nickel zinc oxide (NiZn5O6) [P3m1], +1% biaxial strain in the (0001) plane; CHGNet 0.3.0 (machine-learned potential); mean atomic volume 13 Å3/atom
PtPbSeTe [P4/mmm]; r2SCAN meta-GGA; heat of formation -0.1 eV per atom
potarite (PdHg) [P4/mmm], +4.5% biaxial strain in the (001) plane, other dimensions held; PET-OMat-S (machine-learned potential) (remark: without LO-TO splitting); top zone-centre optical mode 110 cm^-1
intermetallic CoFe [R-3m]; DFT (PBE) (remark: doubtful: it includes the strain energy of another functional's geometry); energy per atom referenced to the C2/m structure -79.08 meV/atom
intermetallic Ru2Co3Ag5 [P-6m2]; SevenNet-0 (machine-learned potential); shear modulus (VRH average) 37.39 GPa; Young's modulus E in the Hill approximation 102.5 GPa; C11 244.4 GPa; C12 156.2 GPa; C13 66.75 GPa; C33 177.8 GPa
cobalt nickel silicide (Co3NiSi8) [R-3m], -0.5% uniaxial strain along [11-20]; PET-OMAD-S (machine-learned potential); E_strained − E_unstrained 0.209 meV/atom; uniaxial stress (tension positive) -1.087 GPa
tantalum tungsten molybdenum phosphide (Ta2WMoP4) [P3m1]; DFT (PBEsol); heat of formation -0.8 eV per atom
wurtzite BeTe [P63mc], -1.5% biaxial strain in the (0001) plane; RPBE; mean atomic volume 23 Å3/atom
intermetallic Ni2Al5 [I4/mmm], +1.2% uniaxial strain along [110]; DFT (PBE); DOS within ~0.2 eV of E_F 0.338 states/eV per atom; uniaxial stress (tension positive) 1.651 GPa
alpha-LiIO3; DFT (PBEsol); total (electronic + ionic) dielectric constant 9; vs observed: static permittivity = 6.6 (for longitudinal-wave transducer element)
intermetallic PdFe [P-6m2]; DFT (PBEsol) (remark: doubtful); DOS within ~0.2 eV of E_F 0.887 states/eV per atom
In4GaPAs4 [R3m], -2.4% uniaxial strain along [0001]; DFT (PBEsol) (remark: doubtful: the gap is so narrow that the bands may be crossed or inverted); theoretical band gap 0.1 eV
B2 YZn [Pm-3m], -1% biaxial strain in the (111) plane; DFT-LDA; DOS within ~0.2 eV of E_F 1.175 states/eV per atom; ⟨v_F⟩ 2.730 10⁵ m/s; E_strained − E_unstrained 1.732 meV/atom; average in-plane stress (tensile positive) -1.464 GPa
intermetallic TiMoNi3Al3 [R3m]; DFT (PBEsol); mean atomic volume 13 Å3/atom
Hf2CN [C2], +1.5% biaxial strain in the (001) plane; DFT (PBE); maximum distance from C to its first-shell neighbors 2.322 Å; (001) out-of-plane strain -0.837 %
scandium cadmium indium oxide (ScCdInO4) [R3m]; MACE-MPA-0+D3(BJ) (machine-learned potential); shear modulus (VRH average) 32.63 GPa; Young's modulus E in the Hill approximation 90.55 GPa; C11 199.8 GPa; C12 126.0 GPa; C13 85.22 GPa; C33 215.6 GPa
ZrSi3O8 [Fmm2]; HSE06@PBE; theoretical lowest direct bandgap 6.554 eV
Ge-I; DFT (PBE); calculated Vickers hardness (empirical relation) 6.749 GPa; longitudinal sound velocity v_l (polycrystalline) 4.856 km s⁻¹; aggregate shear-wave velocity V_S 2.976 km s⁻¹; Debye temperature from elastic wave velocities 339.6 K; vs observed: Vickers hardness = 780 kgf/mm² (diamond), longitudinal speed of sound = 5400 m/s, transverse speed of sound = 3.1 km/s (293 K), Debye temperature = 360 K (diamond type)
lanthanum tantalum oxide (LaTaO4) [P-4m2]; DFT (PBEsol); mean atomic volume 12 Å3/atom; vs observed: LaTaO4 (Cmc21): volume = 13.72 Å³/atom (diffraction)
NaSbS2 [R-3m]; rev-vdW-DF2; effective mass of electrons 0.24 m_e
GeSi2N4 [Imma], +0.8% biaxial strain in the (001) plane; GFN1-xTB (tight binding); E_strained − E_unstrained 1.591 meV/atom; average in-plane stress (tensile positive) 3.333 GPa
fcc Ti; rSCAN; mean atomic volume 17 Å3/atom; vs observed: Ti (P63/mmc): volume = 17.66 Å³/atom (diffraction)
intermetallic SrZn2Ag [P4/mmm]; DFT (PBEsol); C13 42.06 GPa; C33 87.27 GPa; C44 26.07 GPa; Poisson's ratio (Voigt–Reuss–Hill average) 0.335
In5P2As2Sb [Imm2], +3% biaxial strain in the (001) plane, other dimensions held; DFT (PBE); mean NN distance 2.686 Å; min. P–1NN distance 2.630 Å; maximum distance from P to its first-shell neighbors 2.686 Å
boron carbide (B13C2), -1.5% biaxial strain in the (10-10) plane; r2SCAN meta-GGA; lattice parameter c 11.91 Å; density 2.515 g cm⁻³; mean NN distance 1.619 Å; min. C–1NN distance 1.428 Å; maximum distance from C to its first-shell neighbors 1.601 Å; (10-10) out-of-plane strain 0.558 %; vs observed: unstrained B13C2 (rhombohedral, R-3m): a = 5.67, c = 12.19 Å (hexagonal axes); unstrained B6.5C (alloy, R-3m): density = 2.44 g/cm³ (X-ray)
ordered Mg0.5Zn0.5O [Cm], +4.5% shear strain between [100] and [010]; PET-MAD-S 1.6 (machine-learned potential); E_strained − E_unstrained 3.505 meV/atom; τ 2.073 GPa
Sr2FeSO6 [Fm-3m]; DFT (PBE); theoretical band gap 0.0 eV
ScInN2 [P4/mmm]; DFT (PBEsol); mean atomic volume 12 Å3/atom
niobium tungsten sulfide (NbW2S6), 2D slab, +1.2% uniaxial strain along a shortest lattice vector; DFT-LDA; unit-cell parameter a 3.225 Å; b 16.53 Å; mean NN distance 2.387 Å; thickness between the outermost atoms 3.097 Å; min. Nb–1NN distance 2.424 Å; maximum distance from Nb to its first-shell neighbors 2.444 Å
Ga2O3 [Ia-3]; r2SCAN meta-GGA (remark: doubtful); reciprocal of the direction-averaged inverse hole effective mass 1.924 m_e
indium gallium aluminum antimonide (InGa2Al2Sb5) [Imm2]; DFT (PBE); unit-cell parameter a 4.460 Å; b 22.27 Å; lattice parameter c 6.304 Å; density 4.864 g cm⁻³; mean NN distance 2.708 Å
hafnium tungsten silicide (HfWSi) [F-43m]; r2SCAN meta-GGA; heat of formation 0.6 eV per atom